{"compound": "monoclinic Ba₂VPO₇", "space_group": "Cm", "system": "neutral O vacancy (site 3 of 5), 33-atom supercell", "method": "DD-RSH-CAM", "calculated largest energy gap near the Fermi level [eV]": 5.245, "calculated HOMO-LUMO gap [eV]": 5.245}
{"compound": "wolframite-type ScNbO₄", "space_group": "P2/c", "system": "Zn substitutional on Sc, 1/8 substitution", "method": "RS-DDH", "calculated largest energy gap near the Fermi level [eV]": 4.849, "calculated HOMO-LUMO gap [eV]": 0.000, "net magnetic moment of the simulation cell (spin only) [μB]": 1, "maximum site-projected spin moment [μB]": 0.094, "measured": "ScNbO4 (P2/c): optical gap 4.8 eV (from a fit with excitons, not a Tauc plot, at room temperature, by diffuse reflectance, on a powder)"}
{"compound": "triclinic In₅Al₂Sb₇", "space_group": "P1", "method": "DFT-r2SCAN", "calculated largest energy gap near the Fermi level [eV]": 0.587, "calculated HOMO-LUMO gap [eV]": 0.587}
{"compound": "Al₂S₃", "system": "Zn substitutional on Al (6-fold site) in a sheet, 1/8 substitution", "method": "DFT-HSE06", "calculated largest energy gap near the Fermi level [eV]": 3.262, "calculated HOMO-LUMO gap [eV]": 0.121, "net magnetic moment of the simulation cell (spin only) [μB]": 1, "maximum site-projected spin moment [μB]": 0.193}
{"compound": "triclinic GaPO₂S₂", "space_group": "P1", "system": "Sb substitutional on S (site 1 of 2), 1/12 substitution", "method": "DFT-HSE06", "calculated largest energy gap near the Fermi level [eV]": 1.713, "calculated HOMO-LUMO gap [eV]": 1.713, "net magnetic moment of the simulation cell (spin only) [μB]": 1, "maximum site-projected spin moment [μB]": 0.333}
{"compound": "monoclinic ordered W₀.₂₅Mo₀.₇₅Se₀.₅Te₁.₅", "space_group": "Cm", "system": "neutral antisite Se on the Te sublattice (site 4 of 6), 24-atom supercell", "method": "DFT-HSE06", "calculated largest energy gap near the Fermi level [eV]": 0.868, "calculated HOMO-LUMO gap [eV]": 0.868}
{"compound": "triclinic ZnCrPO₅", "space_group": "P1̄", "method": "DFT-r2SCAN", "calculated largest energy gap near the Fermi level [eV]": 2.216, "calculated HOMO-LUMO gap [eV]": 2.216}
{"compound": "monoclinic CuHg₂InSe₄", "space_group": "Cm", "system": "neutral Cu vacancy, 32-atom supercell", "method": "DFT-HSE06", "calculated largest energy gap near the Fermi level [eV]": 0.368, "calculated HOMO-LUMO gap [eV]": 0.000}
{"compound": "In3Ga4AlAs8", "space_group": "Amm2", "system": "neutral Al-on-In antisite (site 1 of 3), 32-atom cell", "method": "GW (G0W0 from HSE06)", "calculated largest energy gap near the Fermi level [eV]": 1.251, "calculated HOMO-LUMO gap [eV]": 1.251}
{"compound": "trigonal Cd₃Zn₃S₄Te₂", "space_group": "P3m1", "system": "Ag substitutional on Zn (site 3 of 3), 1/12 substitution", "method": "DFT-HSE06", "remark": "doubtful", "calculated largest energy gap near the Fermi level [eV]": 0.900}
{"compound": "tetragonal In₃P₂As", "space_group": "P4̄m2", "system": "Fe substitutional on In (site 2 of 3), 1/24 substitution", "method": "DFT-HSE06", "calculated largest energy gap near the Fermi level [eV]": 0.923, "calculated HOMO-LUMO gap [eV]": 0.923, "net magnetic moment of the simulation cell (spin only) [μB]": 5, "maximum site-projected spin moment [μB]": 3.815}
{"compound": "orthorhombic OsCl₄", "space_group": "Cmmm", "system": "Sb substitutional on Os, 1/6 substitution", "method": "HSE06+D3(BJ)", "remark": "doubtful: the moment doesn't fit the electron count, so bands are partly filled on this k-mesh", "calculated largest energy gap near the Fermi level [eV]": 0.812, "calculated HOMO-LUMO gap [eV]": 0.000, "net magnetic moment of the simulation cell (spin only) [μB]": 2, "maximum site-projected spin moment [μB]": 1.285}
{"compound": "rhombohedral ordered Ga₀.₄Al₀.₆N", "space_group": "R3m", "system": "neutral N vacancy (site 5 of 5), 40-atom supercell", "method": "DFT-PBEsol", "remark": "doubtful: the moment doesn't fit the electron count, so bands are partly filled on this k-mesh", "calculated largest energy gap near the Fermi level [eV]": 2.229, "calculated HOMO-LUMO gap [eV]": 0.000, "measured": "Ga0.4Al0.6N (alloy, wurtzite, P63mc): band gap 4.72 eV (film, 295 K, optical transmission)"}
{"compound": "orthorhombic Mg₃MnO₄", "space_group": "Cmmm", "method": "PBEsol+U", "calculated largest energy gap near the Fermi level [eV]": 2.599, "calculated HOMO-LUMO gap [eV]": 2.599}
{"compound": "monoclinic ordered Cd₀.₃₇₅Hg₀.₅Zn₀.₁₂₅S", "space_group": "Pm", "system": "neutral S vacancy (site 3 of 8), 32-atom supercell", "method": "DFT (LDA)", "calculated largest energy gap near the Fermi level [eV]": 1.048, "calculated HOMO-LUMO gap [eV]": 1.048}
{"compound": "rhombohedral LiSnBr₃", "space_group": "R3c", "method": "DFT-HSE06", "calculated largest energy gap near the Fermi level [eV]": 3.836, "calculated HOMO-LUMO gap [eV]": 3.836}
{"compound": "monoclinic ordered In₀.₂₅Ga₀.₁₂₅Al₀.₆₂₅N", "space_group": "Cm", "system": "neutral N vacancy (site 8 of 8), 32-atom supercell", "method": "DFT (LDA)", "remark": "doubtful", "calculated largest energy gap near the Fermi level [eV]": 1.717}
{"compound": "SnBi4S7", "space_group": "P-3m1", "method": "r2SCAN0", "calculated largest energy gap near the Fermi level [eV]": 1.725, "calculated HOMO-LUMO gap [eV]": 1.725}
{"compound": "orthorhombic ordered Sc₀.₃₇₅Ga₀.₃₇₅Al₀.₂₅N", "space_group": "Cmm2", "system": "Cd substitutional on Al (site 2 of 2), 1/4 substitution", "method": "DFT-HSE06", "calculated largest energy gap near the Fermi level [eV]": 2.224, "calculated HOMO-LUMO gap [eV]": 0.000, "net magnetic moment of the simulation cell (spin only) [μB]": 1, "maximum site-projected spin moment [μB]": 0.192}
{"compound": "PtTe₂", "system": "Sn substitutional on Pt in a sheet, 1/12 substitution", "method": "HISS", "calculated largest energy gap near the Fermi level [eV]": 1.217, "calculated HOMO-LUMO gap [eV]": 1.217}
{"compound": "tetragonal Ti₂Pd₂AlSb", "space_group": "I4̄2d", "system": "Ag substitutional on Pd, 1/8 substitution", "method": "DFT-HSE06", "calculated largest energy gap near the Fermi level [eV]": 0.721, "calculated HOMO-LUMO gap [eV]": 0.000}
{"compound": "monoclinic GeSi₂N₄", "space_group": "P2₁/m", "system": "Ga substitutional on Si (site 2 of 2), 12.5% Ga substitution", "method": "DFT-HSE06", "calculated largest energy gap near the Fermi level [eV]": 3.864, "calculated HOMO-LUMO gap [eV]": 0.380, "net magnetic moment of the simulation cell (spin only) [μB]": 1, "maximum site-projected spin moment [μB]": 0.461}
{"compound": "rhombohedral UOF₄", "space_group": "R3m", "method": "HSEsol", "calculated largest energy gap near the Fermi level [eV]": 4.964, "calculated HOMO-LUMO gap [eV]": 4.964}
{"compound": "orpiment (As₂S₃)", "system": "Cd substitutional on As (site 2 of 2), 1/16 substitution", "method": "r2SCAN+D3(BJ)-ATM", "calculated largest energy gap near the Fermi level [eV]": 1.200, "calculated HOMO-LUMO gap [eV]": 0.451, "measured": "undoped As2S3 (monoclinic alpha (orpiment), P21/c): band gap 2.7 eV (optical absorption)"}
{"compound": "lithium niobate-type ZnGeO₃", "method": "RS-DDH", "calculated largest energy gap near the Fermi level [eV]": 3.967, "calculated HOMO-LUMO gap [eV]": 3.967}
{"compound": "trigonal ZrSnPt₂S₈", "space_group": "P3̄m1", "system": "neutral antisite Pt on the S sublattice (site 2 of 4), 36-atom supercell", "method": "N12-SX", "calculated largest energy gap near the Fermi level [eV]": 1.276, "calculated HOMO-LUMO gap [eV]": 1.276}
{"compound": "monoclinic ZnWO₄", "space_group": "P2/c", "system": "As substitutional on W, 1/4 substitution", "method": "DFT-PBEsol", "calculated largest energy gap near the Fermi level [eV]": 2.436, "calculated HOMO-LUMO gap [eV]": 0.000}
{"compound": "monoclinic Al₂O₃", "space_group": "Pm", "system": "Hg substitutional on Al (site 6 of 6), 1/12 substitution", "method": "DFT-HSE06", "calculated largest energy gap near the Fermi level [eV]": 3.171, "calculated HOMO-LUMO gap [eV]": 0.916, "net magnetic moment of the simulation cell (spin only) [μB]": 1, "maximum site-projected spin moment [μB]": 0.231, "measured": "undoped Al2O3 (hR10, R-3c): band gap 8.7 eV (ceramic, >99% purity)"}
{"compound": "CrGaB2O6", "space_group": "R-3", "system": "Zn substituting for B, 1 in 8", "method": "DFT-HSE06", "calculated largest energy gap near the Fermi level [eV]": 3.672, "calculated HOMO-LUMO gap [eV]": 0.444, "net magnetic moment of the simulation cell (spin only) [μB]": 11, "maximum site-projected spin moment [μB]": 2.880}
{"compound": "tetragonal ordered ZnS₀.₅Se₀.₂₅Te₀.₂₅", "space_group": "P4̄m2", "system": "O substitutional on S, 1/8 substitution", "method": "DFT-HSE06", "calculated largest energy gap near the Fermi level [eV]": 1.377, "calculated HOMO-LUMO gap [eV]": 1.377}
{"compound": "21R-SiC", "system": "S substitutional on C (site 6 of 7), 4.76% S substitution", "method": "r2SCAN+D4", "remark": "doubtful: the cell isn't fully relaxed", "calculated largest energy gap near the Fermi level [eV]": 1.100, "calculated HOMO-LUMO gap [eV]": 0.000, "measured": "undoped SiC (21R, R3m): band gap 2.86 eV (exciton energy gap, at 4.2 or 6 K)"}
{"compound": "Ca2GeS4", "space_group": "P21", "system": "neutral Ca vacancy (site 1 of 2), 28-atom cell", "method": "evGW@r2SCAN", "calculated largest energy gap near the Fermi level [eV]": 4.461, "calculated HOMO-LUMO gap [eV]": 4.461}